DFT results

DFT-PBEsol run on beta′-AuZn, +0.8% biaxial strain in the (001) plane finished: density = 14.25 g/cm³, mean distance to the nearest neighbour = 2.708 Å, shortest distance from Zn to its first shell of neighbours = 2.708 Å, longest distance from Zn to its first shell of neighbours = 2.708 Å, strain normal to the (001) plane = -1.692 %
DFT-PBEsol run on tetragonal GaBP2 (space group No. 115) finished: calculated band gap = 0.23 eV
DFT (r2SCAN) run on VZr2N3 (space group I4/mmm) (remark: not the ground state; doubtful) finished: Drude plasma energy (mean over directions) = 5.194 eV, Drude plasma energy (in the basal plane) = 5.713 eV, Drude plasma energy (along c) = 3.957 eV, resistivity times mean free path, ρλ (mean over directions) = 15.24 10⁻¹⁶ Ω m², resistivity times mean free path, ρλ (in the basal plane) = 12.64 10⁻¹⁶ Ω m², resistivity times mean free path, ρλ (along c) = 25.89 10⁻¹⁶ Ω m²
DFT (LDA) run on cubic NbRu2Al (space group No. 225), at 3 GPa finished: calculated band gap = 0.00 eV
revPBE+D3(BJ) run on hcp Cd (space group P63/mmc) finished: volume = 20.9 Å³ per atom [experiment: volume 21.59 Å³/atom (diffraction)]
r2SCAN+rVV10 run on 2H-SiC, -1% biaxial strain in the (10-10) plane finished: volume = 10.1 Å³ per atom [experiment: unstrained SiC (P63mc): volume 10.34 Å³/atom (diffraction)]
DFT-PBEsol run on delafossite LaCuO2 (remark: doubtful) finished: mean linear thermal expansion coefficient at 300 K = 2.575 10⁻⁶/K
PET-OMAD-S (machine-learned potential) run on cubic CdF2 finished: volume = 13.1 Å³ per atom [experiment: volume 13.03 Å³/atom (diffraction)]
PBE0 run on tetragonal ordered Ga0.5Al0.5Sb (space group No. 115), +2.25% biaxial strain in the (001) plane, other dimensions held (remark: doubtful) finished: calculated band gap = 1.42 eV
DFT (r2SCAN) run on hexagonal PtCu (space group No. 187) (remark: doubtful) finished: density of states within about 0.2 eV of the Fermi level = 0.396 states/eV per atom
PET-MAD-S 1.6 (machine-learned potential) run on rhombohedral ordered Ge0.25Si0.75 (space group No. 160) finished: volume = 20.8 Å³ per atom
DFT (LDA) run on cubic SnTe finished: volume = 30.4 Å³ per atom [experiment: volume 31.45 Å³/atom (diffraction)]
DFT-PBEsol run on rhombohedral LaAlO3, at 4 GPa finished: volume = 10.6 Å³ per atom [experiment: LaAlO3 (R-3c) at ambient pressure: volume 10.85 Å³/atom (diffraction)]
DFT-PBE run on ZrTaC2 (space group P4/mmm), 1 + 1 superlattice finished: volume = 12.0 Å³ per atom
PET-OMAD-S (machine-learned potential) run on Pd, +2.25% shear strain between [110] and [001] finished: energy relative to the unstrained cell = 1.499 meV/atom, shear stress = 1.464 GPa
rSCAN run on tetragonal TiSiC2 (space group No. 115), +2% biaxial strain in the (110) plane finished: mean electron effective mass = 0.51 electron masses
MACE-MPA-0 (machine-learned potential) run on trigonal Pt2Al3 (space group No. 164), +0.5% uniaxial strain along [0001] finished: energy relative to the unstrained cell = 0.232 meV/atom, uniaxial stress, positive in tension = 0.931 GPa
PET-OMAD-S (machine-learned potential) run on trigonal CaMg2SbAs (space group No. 156), 3 + 3 superlattice finished: volume = 25.3 Å³ per atom
DFT-PBEsol run on delafossite CuAlO2 (space group R-3m), at 8 GPa finished: lattice constant a = 2.801 Å, lattice constant c = 16.81 Å, density = 5.346 g/cm³, mean distance to the nearest neighbour = 1.848 Å, shortest distance from Cu to its first shell of neighbours = 1.836 Å, longest distance from Cu to its first shell of neighbours = 1.836 Å [experiment: CuAlO2 (3-layer polytype, R-3m) at ambient pressure: a = 2.86, c = 16.94 Å (powder); CuAlO2 (rhombohedral, R-3m) at ambient pressure: density 5.104 g/cm³ (X-ray)]
DFT-PBEsol run on hexagonal AuAg2Pd (space group No. 187) finished: lowest optical phonon at the zone centre (negative if imaginary) = 44.66 cm⁻¹, resistivity from phonons at 300 K (in the basal plane) = 2.586 μΩ cm, resistivity from phonons at 300 K (along c) = 3.200 μΩ cm, electron-phonon coupling constant λ = 0.136, electrons' mean free path at 300 K = 37.96 nm
DFT-PBEsol run on tetragonal ordered Ge0.5Si0.5C (space group No. 115), +2% biaxial strain in the (100) plane finished: longitudinal speed of sound in a polycrystal = 9.303 km/s, transverse speed of sound in a polycrystal = 5.964 km/s, elastic Debye temperature = 865.1 K
AM05 run on trigonal BaSb2O6 (space group No. 162) finished: calculated smallest direct gap = 2.945 eV
revPBE run on Al (space group Fm-3m), +1% uniaxial strain along [110] finished: volume = 16.4 Å³ per atom [experiment: unstrained Al (Fm-3m): volume 16.60 Å³/atom (diffraction)]
DFT (r2SCAN) run on Au (space group Fm-3m), +2% biaxial strain in the (001) plane, other dimensions held finished: calculated band gap = 0.00 eV [experiment: unstrained Au (Fm-3m): band gap 0 eV (a metal, no gap)]
PBE+D3 run on rock-salt LiI finished: hole mass (harmonic mean over directions) = 0.796 m_e
DFT-PBEsol run on fluorite-type CoSi2, +1.5% uniaxial strain along [001] finished: volume = 12.5 Å³ per atom [experiment: unstrained CoSi2 (Fm-3m): volume 12.87 Å³/atom (diffraction)]
PET-MAD-S 1.6 (machine-learned potential) run on tetragonal Hf2TiZrN4 (space group No. 119) (remark: without LO-TO splitting) finished: highest zone-center phonon frequency = 548 cm⁻¹
DFT (r2SCAN) run on hexagonal ordered MoSb0.5P0.5 (space group No. 187) finished: elastic Debye temperature = 453.6 K
DFT (LDA) run on trigonal CaBGeH (space group No. 156) finished: volume = 12.7 Å³ per atom
DFT-PBEsol run on cubic ordered Zr0.75Hf0.25 (space group No. 221) finished: calculated band gap = 0.00 eV
DFT (LDA) run on rock-salt CaS (space group No. 225), at 3 GPa finished: volume = 21.0 Å³ per atom [experiment: CaS (Fm-3m) at ambient pressure: volume 23.03 Å³/atom (diffraction)]
DFT-PBE run on TaSiC2 (space group P3m1) finished: volume = 12.5 Å³ per atom